First-principles data

Crystal	Space group	Case	Functional	Remark	Result	experiment
CuY	Pm-3m, cubic	-	DFT-r2SCAN	-	N(E) within ~0.2 eV of E$_F$ 0.554 states/eV per atom; mean carrier speed at the Fermi energy 6.265 10⁵ m/s	-
In$_2$BAs$_2$Sb	I-4m2, tetragonal	-	DFT-r2SCAN	-	N(E) within ~0.2 eV of E$_F$ 0.174 states/eV per atom	-
gamma-MoC	P-6m2	-	DFT-PBE	-	N(E) within ~0.2 eV of E$_F$ 0.219 states/eV per atom; mean carrier speed at the Fermi energy 5.463 10⁵ m/s	-
LaIn$_2$	P6$_3$/mmc, hexagonal	same cell size and shape as SrIn$_2$	DFT-r2SCAN	doubtful	N(E) within ~0.2 eV of E$_F$ 0.600 states/eV per atom	-
Nb	-	ε = -3% along [110], all other strain components zero	DFT (LDA)	-	N(E) within ~0.2 eV of E$_F$ 1.480 states/eV per atom; mean carrier speed at the Fermi energy 5.700 10⁵ m/s	-
TiTaZrAl$_5$	P4/mmm, tetragonal	-	LDA+SOC	-	N(E) within ~0.2 eV of E$_F$ 0.407 states/eV per atom	-
TiTaNb$_2$C$_4$	P4/mmm, tetragonal	-	DFT-r2SCAN	-	N(E) within ~0.2 eV of E$_F$ 0.308 states/eV per atom	-
Nb$_2$AlC MAX phase	-	ε = +3.6% along [0001], all other strain components zero	DFT-PBE	-	N(E) within ~0.2 eV of E$_F$ 0.424 states/eV per atom; strain energy 15.99 meV/atom; uniaxial stress (+ tensile, − compressive) 9.585 GPa	-
PdF$_2$	P4$_2$/mnm, tetragonal	same cell size and shape as ZnF$_2$	DFT-PBEsol	-	N(E) within ~0.2 eV of E$_F$ 0.685 states/eV per atom	-
hcp Cd	P6$_3$/mmc, hexagonal	-	DFT-r2SCAN	-	N(E) within ~0.2 eV of E$_F$ 0.216 states/eV per atom; mean carrier speed at the Fermi energy 14.01 10⁵ m/s; unscreened plasma energy averaged over polarisation directions 7.858 eV; Drude plasma frequency for light polarized in the basal plane 7.550 eV; ħω_p,c 8.441 eV; direction-averaged ρλ 12.64 10⁻¹⁶ Ω m²	-
CsCl-type LaTl	-	-	DFT-r2SCAN	-	N(E) within ~0.2 eV of E$_F$ 0.750 states/eV per atom; mean carrier speed at the Fermi energy 3.122 10⁵ m/s	-
NaAlSi	P4/nmm	-1% biaxial strain in the (001) plane	DFT-PBE	-	N(E) within ~0.2 eV of E$_F$ 0.144 states/eV per atom	-
Mo	-	under 15 GPa pressure	DFT-PBEsol	-	N(E) within ~0.2 eV of E$_F$ 0.608 states/eV per atom; mean carrier speed at the Fermi energy 8.356 10⁵ m/s; unscreened plasma energy averaged over polarisation directions 9.387 eV; direction-averaged ρλ 5.450 10⁻¹⁶ Ω m²	Mo (Im-3m): product of resistivity and mean free path = 7.7 10⁻¹⁶ Ω m² (film, 295 K, by Fuchs' model, Fuchs-Sondheimer fit of resistivity against thickness); Mo (Im-3m) at ambient pressure: plasma energy = 7.5 eV
AgMgPdSn	F-43m, cubic	same cell size and shape as LiMgPdSn	DFT-PBEsol	-	N(E) within ~0.2 eV of E$_F$ 0.244 states/eV per atom; mean carrier speed at the Fermi energy 11.33 10⁵ m/s	-
CaZn$_2$Sb$_2$	P-3m1, trigonal	ε$_{biax}$ = -1.5% in the (0001) plane	optB86b-vdW	-	N(E) within ~0.2 eV of E$_F$ 0.032 states/eV per atom; strain energy 3.486 meV/atom; ⟨σ$_∥$⟩ (tension positive) -1.573 GPa	-
MoCo$_2$Ag	P4/mmm, tetragonal	-	DFT (LDA)	-	N(E) within ~0.2 eV of E$_F$ 1.269 states/eV per atom; mean carrier speed at the Fermi energy 2.336 10⁵ m/s	-
AlB2-type HfB$_2$	P6/mmm, hexagonal	-	DFT-PBE	-	N(E) within ~0.2 eV of E$_F$ 0.093 states/eV per atom	-
SrSi	Cmcm, orthorhombic	-	DFT-r2SCAN	-	N(E) within ~0.2 eV of E$_F$ 0.293 states/eV per atom; mean carrier speed at the Fermi energy 3.934 10⁵ m/s; unscreened plasma energy averaged over polarisation directions 2.253 eV; direction-averaged ρλ 46.27 10⁻¹⁶ Ω m²	-
hcp Mg	P63/mmc	-	DFT-PBEsol	-	N(E) within ~0.2 eV of E$_F$ 0.409 states/eV per atom; unscreened plasma energy averaged over polarisation directions 7.706 eV; Drude plasma frequency for light polarized in the basal plane 7.555 eV; ħω_p,c 8.000 eV; direction-averaged ρλ 9.481 10⁻¹⁶ Ω m²; in-plane ρ$_0$ × λ (⊥ c) 9.732 10⁻¹⁶ Ω m²	-
CsCl-type TiOs	-	-	revPBE	-	N(E) within ~0.2 eV of E$_F$ 0.211 states/eV per atom; unscreened plasma energy averaged over polarisation directions 4.600 eV; direction-averaged ρλ 18.46 10⁻¹⁶ Ω m²	-
LiAg2Al	Fm-3m	-	DFT-PBEsol	-	N(E) within ~0.2 eV of E$_F$ 0.268 states/eV per atom; mean carrier speed at the Fermi energy 12.23 10⁵ m/s; Voigt–Reuss–Hill shear modulus 37.73 GPa; E$_{Hill}$ 98.89 GPa; elastic stiffness constant C$_{11}$ 109.8 GPa; elastic stiffness constant C$_{12}$ 75.63 GPa	-
blue gold (AuIn$_2$)	-	ε$_{biax}$ = +1.6% in the (001) plane	DFT-r2SCAN	-	N(E) within ~0.2 eV of E$_F$ 0.335 states/eV per atom; mean carrier speed at the Fermi energy 11.95 10⁵ m/s; strain energy 1.941 meV/atom; ⟨σ$_∥$⟩ (tension positive) 1.196 GPa	-
Ta$_2$Mo$_3$	R-3m, rhombohedral	-	LDA (VWN)	-	N(E) within ~0.2 eV of E$_F$ 0.494 states/eV per atom	-
NaCl-type ScS	-	+1.5% uniaxial deformation along [110]	DFT-PBE	-	N(E) within ~0.2 eV of E$_F$ 0.545 states/eV per atom; mean carrier speed at the Fermi energy 7.025 10⁵ m/s; unscreened plasma energy averaged over polarisation directions 6.439 eV; direction-averaged ρλ 8.844 10⁻¹⁶ Ω m²; strain energy 1.381 meV/atom; uniaxial stress (+ tensile, − compressive) 1.664 GPa	-